Computed values

1. Na2RuZnC6N6 (Fm-3m): TASK harmonic mean of the directional hole effective masses 2.000 m_0
2. Si3Ge2Sn (I-4m2): PET-OMat-S (machine-learned potential) ΔHf 0.08 eV per atom
3. Ti2Ru4RhAl3 (P4mm): r2SCAN ΔHf -0.88 eV per atom
4. NaAuC2 (C2/m): r2SCAN relative permittivity εr (electronic contribution, averaged over directions) 4.758, n∞ (orientational average) 2.181
5. Co3Ir3Ni2Si4 (I-42m): LDA electronic DOS in a window of about ±0.4 eV centered on the Fermi energy 0.849 states/eV per atom, mixing energy relative to Ir3NiSi2 and Co3NiSi2 in the P-4m2 structure 28.10 meV per atom
6. TiV3Ru4 (Im-3m): PBEsol magnetic moment per atom 0.07 μ_B/atom
7. RbBrF (I4/mmm): r2SCAN relative permittivity εr (electronic contribution, averaged over directions) 2.686, n∞ (orientational average) 1.639, birefringence n∥ − n⊥ relative to the optic axis 0.412
8. Ba2PdGa (R3m): PBEsol θD from elastic constants 100.0 K
9. ScAg2Si2 (I4/mmm): HSE06 calculated band gap Eg 0.00 eV
10. LaCo2Ga2 (I4/mmm): PBEsol frequency of the lowest Γ-point optical mode (negative values denote imaginary frequencies) 101.2 cm-1
11. YPtSn (P63mc): r2SCAN+SOC electronic DOS in a window of about ±0.2 eV centered on the Fermi energy 0.575 states/eV per atom
12. cubic CsCdCl3 (Pm-3m): HSE06@PBE calculated band gap Eg 2.98 eV; vs experiment: CsCdCl3 (P63/mmc): optical gap = 4.75 eV (optical absorption)
13. Hf5Zn (P-62m): optB86b-vdW calculated band gap Eg 0.00 eV
14. ferroelectric LiNbO3 (R3c), +2.4% shear strain between [0001] and [1-100]: r2SCAN calculated lowest direct bandgap 3.978 eV; vs experiment: unstrained LiNbO3 (R3c): smallest direct gap = 4.12 eV (optical absorption)
15. rock salt lead(II) selenide (Fm-3m), shear strain of +6.75% between the [110] and [001] directions: r2SCAN+rVV10 elastic strain energy 7.372 meV per atom, shearing stress (τ) 1.210 GPa
16. Mg2CdZn2Te5 (Imm2): PBEsol average electron effective mass 0.11 m_0
17. Ti4Cu (I4/mmm): SevenNet-l3i5 (machine-learned potential) GH 20.00 GPa, aggregate Young's modulus Y (VRH) 56.73 GPa, elastic stiffness c11 137.9 GPa, elastic stiffness c12 97.78 GPa, elastic stiffness c13 111.8 GPa, elastic stiffness c33 124.0 GPa
18. CoNi2In3 (P4/mmm): PBEsol ΔHf -0.05 eV per atom
19. h-BN-type magnesia: r2SCAN0 calculated lowest direct bandgap 6.192 eV; vs experiment: MgO (Fm-3m): band gap = 8.0 eV (probably optical gap)
20. niobium indium carbide (R-3m): r2SCAN ΔHf -0.50 eV per atom
21. AgLa2Y (I-4m2): HISS (remark: doubtful: the average over energy may be far from the value at the Fermi level itself, and can even change the other way) electronic DOS in a window of about ±0.2 eV centered on the Fermi energy 1.321 states/eV per atom
22. Cs4Mg2Cd2As3P (Fmm2): r2SCAN ΔHf -0.68 eV per atom
23. Na2Ag2Br3I (P4/mmm): LDA highest zone-center phonon frequency of the computed cell 227.4 cm-1
24. K2NiF4-type Rb2MgF4 (I4/mmm): HSE06 calculated band gap Eg 8.45 eV
25. CsTl2TaO4 (Cm): LDA average electron effective mass 0.91 m_0
26. Mg4BeSe2Te3 (Imm2): MACE-MPA-0 (machine-learned potential) (remark: without LO-TO splitting) highest-frequency Γ mode without LO–TO splitting 468 cm-1
27. CsSrInCl6 (P312): r2SCAN ΔHf -2.09 eV per atom
28. Zn2SiO4-III (Pnma), +1% biaxial strain in the (010) plane: DD-PBE0 calculated lowest direct bandgap 6.298 eV; vs experiment: unstrained Zn2SiO4 (willemite, R-3): band gap = 5.4 eV
29. LuSc3O6 (R3): r2SCAN (remark: without LO-TO splitting) highest-frequency Γ mode without LO–TO splitting 644 cm-1
30. TiNbAl (P63/mmc): r2SCAN cell parameter a 4.609 angstrom, c-axis length 5.447 angstrom, ρ_calc 5.561 g/cm3, average distance from each atom to its closest neighbor 2.682 angstrom, shortest center-to-vertex distance in the Al coordination polyhedron 2.661 angstrom, maximum distance from Al to its first-shell neighbors 2.989 angstrom
31. Zn4SeSPo2 (I-4): HSE06 V/N 26.3 A^3/atom
32. CsK2Rb2F5 (C2/m): r2SCAN (remark: without LO-TO splitting) highest-frequency Γ mode without LO–TO splitting 248 cm-1